DFT results

DFT-LDA run on GaIn2ScO6 (space group R3, #146) finished: calculated bandgap = 2.57 eV
r2SCAN+rVV10 run on FeNaAs (space group P4/nmm, #129), neutral hydrogen at an interstitial site (H_i), cell size N_atoms = 24 finished: mean density of states in a window of roughly ±0.4 eV centred on EF = 0.473 states/eV per atom
DFT (PBE) run on SnTiS4, substitutional phosphorus impurity at the sulfur site (P_S) (next to 1 Sn and 2 Ti) in a sheet, in-plane εxx = εyy = -3%, 1/24 substitution (remark: doubtful) finished: work function Φ = 5.42 eV
DFT (PBEsol) run on Fe, film, in (110) orientation,, ca. 11 Å thick, outermost iron exchanged for rhodium (remark: doubtful) finished: work function Φ = 4.63 eV
r2SCAN meta-GGA run on (010) Ta2O5 surface (space group Pmmn, #59), film thickness 6.6 Å finished: ionization potential = 5.88 eV
SevenNet-0 (machine-learned potential) run on (110) face-centered cubic Ru surface, film thickness 9.4 Å finished: E_surf = 3.33 J m⁻²
HSE06 hybrid DFT run on CsIO3 (space group R3m), N substituting for O, 1 in 27 (remark: doubtful) finished: calculated widest DOS gap near the Fermi level EF = 2.511 eV [experimental value: undoped CsIO3 (R3m): band gap = 4.2 eV (powder)]
DFT (PBE) run on ZnCd2MgS3O (space group Pm, #6) finished: average nearest-neighbor distance around O (CN = 2) = 2.039 angstrom, average nearest-neighbor distance around S (CN = 2) = 2.399 angstrom
PET-OMat-S (machine-learned potential) run on ReWS3Te (space group P21/m, #11) (remark: doubtful: it includes the strain energy of another functional's geometry) finished: formation energy from the elements = -0.42 eV/atom
DFT (PBE) run on Mg2CdZnO4 (space group Cm) finished: lattice parameter a = 12.26 angstrom, cell length b = 3.367 angstrom, lattice constant c = 5.864 angstrom
PBEsol+D3(BJ) run on Mg2Cd2CaZnO6 (space group Cm) (remark: doubtful: it includes the strain energy of another functional's geometry) finished: formation energy from the elements = -1.98 eV/atom
DFT (PBEsol) run on ordered SrCa2Sn0.5Ge0.5O (space group Cmmm, #65) finished: atomic volume = 22.7 Å³ per atom